Computed values

| compound | space group | case | theory | remark | result | observed |
|---|---|---|---|---|---|---|
| ordered Ga$_{0.6}$Al$_{0.4}$P$_{0.4}$Sb$_{0.6}$ (0 1 0) surface | Cm | 6.2 Å film | DFT-PBEsol | - | work function Φ 4.99 eV | - |
| copper trifluoride (CuF$_3$) | P6$_3$22 | neutral F monovacancy, 24-atom cell | DFT-r2SCAN | doubtful: the cells may be in different spin or electronic states, so their differences needn't come from the stated change | total spin magnetic moment of the cell 1 μB | - |
| yttrium chromate(V) (YCrO$_4$) | I4$_1$/amd | (1 1 0)-oriented surface, 5.0 Å film | DFT-HSE06 | - | computed E$_{gap}$ 2.40 eV | - |
| ScSbO$_4$ | I4$_1$md | neutral Sc-on-Sb antisite, 24-atom cell | vdW-DF-cx | - | total spin magnetic moment of the cell 1.917 μB; largest atomic spin magnetic moment 0.506 μB | - |
| Zn$_6$CdS$_7$ | C2 | neutral S monovacancy (site 1 of 4), 28-atom cell, from the pure elements | MACE-MPA-0 (machine-learned potential) | - | defect formation enthalpy ΔH$_f$ 3.27 eV | - |
| Hf$_3$Co$_2$Si$_4$ (1 1 0) surface | C2/m | 3.6 Å film | DFT-HSE06 | - | computed E$_{gap}$ 0.00 eV | - |
| copper germanium sulphide (Cu$_2$GeS$_3$) | Cmc2$_1$ | (0 1 0)-oriented surface, 9.6 Å film | DFT-HSE06 | - | surface energy per unit area 0.30 J/m^2 | - |
| Pb$_3$ZnS$_4$ | Pm-3m | - | SCAN | doubtful: it includes the strain energy of another functional's geometry | formation energy per atom -0.44 eV atom⁻¹ | - |
| CoCsF$_3$ (11-20) surface | P6$_3$/mmc | 6.2 Å film | DFT-HSE06 | - | largest atomic spin magnetic moment 2.720 μB | - |
| NiRu$_4$Y$_5$ (1 1 0) surface | P4/mmm | 9.5 Å film | DFT-r2SCAN | - | mean nearest-neighbour distance 2.819 Å; film thickness measured between the outermost atomic centers 7.301 Å; minimum interatomic distance 2.741 Å | - |
| Ag2GeS3 | Cm | - | DFT-PBEsol | - | computed widest DOS gap near the Fermi level E$_F$ 0.392 eV; computed HOMO-LUMO gap 0.392 eV | Ag2GeS3 (Cmc21): band gap 1.98 eV (optical absorption edge) |
| Al$_3$Ga$_6$As$_5$TeSb$_3$ | P31m | middle pair | DFT-HSE06 | doubtful: it includes the strain energy of another functional's geometry | E$_{int}$ of the pair (< 0 for attraction) 0.030 eV | - |
| AlY$_8$ (1 0 0) surface | I4/mmm | 10.4 Å film | PET-OMat-S (machine-learned potential) | - | surface energy per unit area 0.88 J/m^2 | - |
| ZrGe$_2$N$_4$ | R3m | - | DFT-r2SCAN | - | a-axis lattice constant 6.035 Å; length of lattice vector c 15.17 Å | - |
| Cr$_6$TiP$_4$ | P-6m2 | - | WC | doubtful: it includes the strain energy of another functional's geometry | formation energy per atom -0.60 eV atom⁻¹ | - |
| BiCdKCl$_6$ | P312 | - | DFT-HSE06 | - | computed widest DOS gap near the Fermi level E$_F$ 4.956 eV; computed HOMO-LUMO gap 4.956 eV | - |
| ordered Sr$_{0.875}$Ca$_{0.125}$Mg$_{0.25}$Zn$_{0.75}$ | Fmm2 | - | MACE-MPA-0 (machine-learned potential) | - | formation energy per atom -0.14 eV atom⁻¹ | - |
| magnesium zirconium trioxide (MgZrO$_3$) | R-3 | (11-20)-oriented surface, 8.0 Å film | OFR2 | - | electron affinity (EA) 2.57 eV | - |
| Zn$_2$HgPbTe$_4$ | Pmm2 | neutral Te monovacancy (next to 2 Hg and 2 Zn), 32-atom cell, from the pure elements | PET-OMat-S (machine-learned potential) | - | defect formation enthalpy ΔH$_f$ 1.66 eV | - |
| SnNi$_2$Y$_2$ (0 1 0) surface | Immm | 5.6 Å film | DFT (LDA) | doubtful: it includes the strain energy of another functional's geometry | surface energy per unit area 1.47 J/m^2 | - |
| NiAlMoW$_5$ | Pmm2 | - | DFT-PBEsol | - | speed of sound (longitudinal, polycrystalline) 5.517 km s⁻¹; transverse wave speed c$_T$ in a polycrystalline solid 3.049 km s⁻¹; θ$_D$ from the mean sound velocity 412.2 K | - |
| GaIr$_2$YCa | C2 | neutral Ir monovacancy, 35-atom cell | optPBE-vdW | - | electronic DOS in a window of about ±0.4 eV centered on the Fermi energy 0.521 states/eV per atom | - |
| InTi$_2$ScC | P2/m | substitutional Mg impurity at the Sc site, 1 in 6 | r²SCAN-L | - | electronic DOS in a window of about ±0.4 eV centered on the Fermi energy 0.674 states/eV per atom | - |
| BiIrO$_4$ (0 0 1) surface | P2$_1$/c | 11.0 Å film | DFT-HSE06 | doubtful: it includes the strain energy of another functional's geometry | surface energy per unit area 0.68 J/m^2 | - |